## tetragonal AgTlTe2 [I-4m2, tetragonal]
r²SCAN0 results
E_f: -0.03 eV per atom
measured: formation enthalpy -71.51 kJ/mol (298 K, EMF)

## tetragonal HgCl [I4/mmm, tetragonal]
HSE06, corrected for spin-orbit coupling results
theoretical electronic band gap: 4.06 eV
measured: band gap 3.5 eV

## C16 NiZr2
MS2 results
Ni spin moment: 0.00 Bohr magnetons

## monoclinic GaTe
revPBE results
remark: it relaxed far from the starting structure
electronic part of the relative permittivity (εel): 5.74
measured: electronic permittivity 6.2

## Heusler AlHfPd2 [Fm-3m, cubic]
PBEsol results
E_f: -0.83 eV per atom

## Hg3Se2Br2 [C2/m]
r²SCAN-L results
theoretical electronic band gap: 1.58 eV
measured: band gap 2.22 eV (direct)

## perovskite OsNaO3
BLYP results
Os spin moment: 0.76 Bohr magnetons
measured: ordered moment 1 μB (perovskite, for Os)

## hexagonal V2CAs [P63/mmc, hexagonal]
revTPSS results
magnetization M: 0.00 μB per atom

## wurtzite AlN [P63mc]
HSEsol results
static k value: 8.1
measured: static permittivity 9.14 (wurtzite)

## monoclinic GaBa2Se4 [P21/c, monoclinic], geometry: r2SCAN-rVV10
HISS results
theoretical direct gap Eg^dir: 2.25 eV
measured: band gap 1.63 eV (UV/vis/NIR diffuse reflectance)

## MgZn2-type Ru2Gd
HSE06 results
magnetization M: 1.99 μB per atom
measured: saturation moment per atom 2.12 μB (C14)

## trigonal Al3Pt2 [P-3m1, trigonal]
BLYP results
cell parameter a: 4.277 Å
c: 5.337 Å
measured: a = 4.208, c = 5.172 Å (Ni2Al3 type)